Q: What does BLYP give for the calcium cadmium nickel oxide Ca2CdNiO6 in P4/mmm?
A: The net magnetic moment μ is 0.2 μB/atom.

Q: What does PBEsol0 give for MgZnO2 in P3m1?
A: The computed smallest valence-to-conduction band gap at the same k-point is 3.989 eV.
Experiment gives MgZnO2 (alloy, P63mc) a band gap of 4.5 eV (film).

Task: estimate the GFN1-xTB (tight binding) result for Sn2Si3Ge5 in R3m (-2.25% biaxial strain in the (11-20) plane, other dimensions held).
Answer: E(ε) − E(0) 13.28 meV atom⁻¹ and average in-plane stress (σ_xx + σ_yy)/2 (tensile > 0) -3.944 GPa

Task: estimate the DFT (r2SCAN) result for the cobalt nickel silicide Co4NiSi10 in R-3m (+1.6% (10-10) biaxial strain).
Answer: N(E) within ~0.4 eV of E_F 0.269 states/eV per atom, E(ε) − E(0) 6.280 meV atom⁻¹ and average in-plane stress (σ_xx + σ_yy)/2 (tensile > 0) 4.887 GPa

Task: estimate the optB88-vdW result for the lead bromide PbBr2 in Pnma (+2% [100] uniaxial strain).
Answer: computed band-gap energy 2.5 eV

Q: What does DFT (r2SCAN) give for the cesium manganese iodide CsMnI3 in P6_3/mmc (+2% (0001) biaxial strain)?
A: The unit cell dimension a is 8.451 angstrom, the c lattice constant is 6.909 angstrom, the theoretical density is 4.418 g/cc, the mean nearest-neighbour distance is 3.178 angstrom, the distance from manganese to the closest atom in its first coordination shell is 2.916 angstrom and the maximum distance from Mn to its first-shell neighbors is 2.916 angstrom.
Measurements on unstrained CsMnI3 (P63/mmc) find a = 8.19, c = 6.958 Å (diffraction).

Task: estimate the DFT (PBEsol) result for the barium titanium manganese oxide Ba2TiMnO6 in P4/mmm (remark: not the ground state).
Answer: maximum local spin moment 2.792 μB

Task: estimate the PBEsol+D3(BJ) result for zinc-blende ZnSe in F-43m.
Answer: energy relative to wurtzite -4.90 meV atom⁻¹

Q: What does GW (G0W0 from PBE) give for SnF2 in Fm-3m?
A: The computed smallest valence-to-conduction band gap at the same k-point is 5.104 eV.

Q: What does MS2 give for a 2D form of B1 N1?
A: The mean 2D Young's modulus is 290.9 N/m.

Task: estimate the DFT (PBE) result for the chromium nickel arsenide CrNiAs in P-62m.
Answer: cell volume per atom 13 Å^3/atom
In experiments on it, the volume is 13.09 Å³/atom (diffraction).

Task: estimate the MACE-MPA-0 (machine-learned potential) result for the iron carbide Fe3C2 in Pnma.
Answer: cell volume per atom 8 Å^3/atom

Q: What does DFT (PBEsol) give for tetragonal WO3 in P4/nmm (-1.5% (100) biaxial strain)?
A: The computed band-gap energy is 0.5 eV.
Measurements on unstrained WO3 (P21/c) find a band gap of 2.75 eV (crystalline).

Task: estimate the rev-vdW-DF2 result for Mo2SSeTe2 in P3m1.
Answer: computed band-gap energy 0.2 eV

Task: estimate the rev-vdW-DF2 result for As3 Cl3 Sn2 Sr2 in Cm.
Answer: cell volume per atom 28 Å^3/atom

Q: What does rigid-ion Morse (force field) give for the iron aluminum oxide FeAlO3 in R32?
A: The frequency of the lowest Γ-point optical mode (negative values denote imaginary frequencies) is 227.9 cm-1.